[PBEsol] BFe2 (I4/mcm), (001)-plane biaxial strain: +2.4%: DOS within ~0.2 eV of EF = 0.838 states/eV per atom, spin polarization near EF = -10.26 %, largest atomic spin magnetic moment = 1.795 μ_B, MAE (positive for easy axis) = -0.006 meV atom⁻¹, magnetocrystalline anisotropy energy density (positive for an easy axis) = -0.111 MJ/m³, orbital moment of the most magnetic element = 0.042 μ_B; vs experimental value: unstrained BFe2 (tetragonal CuAl2-type, I4/mcm): ordered moment 1.9 μB (for Fe); unstrained BFe2 (tetragonal, I4/mcm): magnetic anisotropy constant -0.43 MJ/m³ (293 K)
[HSE06] CdPb6Se8Sn (P2/m), -1% [100] uniaxial strain: lattice parameter along the a axis = 7.400 angstrom, unit cell dimension b = 4.319 angstrom, cell parameter along the c axis = 14.31 angstrom, D_calc = 7.758 g/cm3, avg. NN distance rNN = 2.984 angstrom, shortest center-to-vertex distance in the Se coordination polyhedron = 2.899 angstrom
[PET-OMat-S (machine-learned potential)] Nb3Cu (P4/nmm): elastic constant C44 = 11.76 GPa, Poisson's ratio (Voigt–Reuss–Hill average) = 0.427, longitudinal wave velocity of the polycrystalline aggregate = 4.798 km/s, isotropic aggregate VS = 1.707 km/s, elastic Debye temperature θD = 225.1 K
[PET-OMat-S (machine-learned potential)] Co3FePt (P21/m), (001)-plane biaxial strain: -0.75%: strain energy = 1.007 meV atom⁻¹, average of the two in-plane principal stresses (tension taken as positive) = -1.828 GPa